Computed values

rhombohedral ordered Zn₀.₂₅Cd₀.₇₅Te (R3m, no. 160) was studied in Stillinger-Weber (force field), where its mean atomic volume equals 32.4 Å³ per atom.
Within DFT-PBEsol, orthorhombic ordered GaP₀.₂₅As₀.₂₅Sb₀.₅ (Amm2, no. 38) is found to have a formation energy of -0.19 eV per atom.
Within r2SCAN0, bct Si (I4/mmm) (at 6 GPa) is found to have a calculated Eg (direct) of 1.571 eV. As measured, Si (phase not stated) at ambient pressure has a smallest direct gap of 3.4 eV (4 K).
Within DFT-HSE06, Pb3CdSeTe3 (Amm2) is found to have a formation energy of -0.48 eV per atom.
Within DFT (LDA), hexagonal AgNiP (P-6m2, no. 187) is found to have a N(E) within ~0.2 eV of EF of 0.645 states/eV per atom and a mean magnitude of the group velocity on the Fermi surface of 3.978 10⁵ m/s.
trigonal dimolybdenum carbide (P-31m, no. 162) was studied in DFT-PBEsol, where its phonon contribution to the basal-plane electrical resistivity at 300 K equals 40.03 μΩ·cm, its c-axis resistivity due to electron-phonon scattering at 300 K equals 43.22 μΩ·cm, its λe-ph equals 0.851 and its mean free path le of conduction electrons at 300 K equals 2.642 nm. Experimentally, Mo2C (Pbcn) has an electron–phonon coupling constant of 0.51 (polycrystal, by McMillan's formula, inverted McMillan formula). Experimentally, Mo2C (hexagonal, P63/mmc) has a resistivity of 41 μΩ cm (single crystal, along c, approximate, annealed at 2200 C for 4 h). Experimentally, Mo2C (phase not stated) has a resistivity of 57 μΩ cm.
orthorhombic Ru₂ZnAl₃ (Cmmm, no. 65) was studied in DFT-r2SCAN (remark: without LO-TO splitting), where its maximum zone-center phonon frequency (no LO-TO splitting) equals 369 cm-1.
monoclinic K₂SrCd₂S₄ (C2/m, no. 12) was studied in DFT-r2SCAN, where its average ε∞ equals 4.085 and its mean long-wavelength refractive index equals 2.021.
orthorhombic ordered Mg₀.₇₅Cd₀.₂₅F₂ (Immm, no. 71) was studied in DFT-PBEsol, where its max. Γ phonon freq. (computed cell) equals 514.5 cm-1 and its E_mix (ref. MgF₂ and CdF₂, both P42/mnm) equals 22.75 meV atom⁻¹.
ScZr4Tl (Cmmm) was studied in N12, where its mean atomic volume equals 22.5 Å³ per atom.
Within DFT-HSE06, MnCo2Sn (Fm-3m) (-1.5% biaxial strain in the (001) plane) is found to have a net spin moment of 1.87 μB/atom. In experiments on unstrained MnCo2Sn (L2_1 Heusler, Fm-3m), the saturation moment per atom is 1.25 μB (magnetic measurements).
Within DFT-HSE06, SrPdCd4 (F-43m) (remark: doubtful: it includes the strain energy of another functional's geometry) is found to have a formation energy of -0.25 eV per atom.
SrIn2SnO6 (R3) was studied in DFT-r2SCAN, where its calculated energy band gap equals 2.06 eV.
Within DFT-HSE06, monoclinic BaBeSnO₄ (Cm, no. 8) is found to have a calculated Eg (direct) of 4.505 eV.
Within PET-MAD-S 1.6 (machine-learned potential), trigonal ordered Ga₁.₅Al₁.₅NSb₂ (P3m1, no. 156) is found to have a mean atomic volume of 22.9 Å³ per atom.
Within DFT-PBEsol, monoclinic Ba₂ReH₇ (Cm, no. 8) is found to have a length of lattice vector a of 7.958 Å, a b-axis length of 8.645 Å, a c-axis lattice parameter of 5.670 Å, a mass per unit volume of 5.585 g/cm³, an avg. NN distance rNN of 1.890 Å and a lattice angle β of the conventional cell of 134.5 deg.
cubic MgLu₃O (Pm-3m, no. 221) was studied in SCAN+rVV10, where its mean atomic volume equals 20.1 Å³ per atom.
Within DFT-r2SCAN, Ca4BiTe2Br (I4/mmm) is found to have a mean atomic volume of 32.3 Å³ per atom.
orthorhombic Hf₂ZrCo₃Zn₃In₃ (Imm2, no. 44) was studied in DFT-PBEsol, where its polycrystalline shear wave velocity equals 2.022 km s⁻¹ and its θD from elastic constants equals 270.8 K.
monoclinic AgMnO₂ (C2/m, no. 12) was studied in MACE-MPA-0 (machine-learned potential) (remark: not the ground state), where its mean atomic volume equals 13.4 Å³ per atom.
Within HSE12+SOC, trigonal CsYHgF₆ (P312, no. 149) (+1% [0001] uniaxial strain) is found to have a calculated Eg (direct) of 5.913 eV.
Within DFT-PBEsol, rhombohedral Cd₂Zn₅S₅Te₂ (R3m, no. 160) is found to have a formation energy of -0.60 eV per atom.
Within MACE-MPA-0 (machine-learned potential), rhombohedral MgZn₂S₃ (R3m, no. 160) is found to have a mean atomic volume of 21.2 Å³ per atom.
β-WB (Cmcm) (+2.4% uniaxial strain along [010]) was studied in DFT-PBEsol, where its softest optical mode frequency at q = 0 (negative if unstable) equals 147.4 cm-1.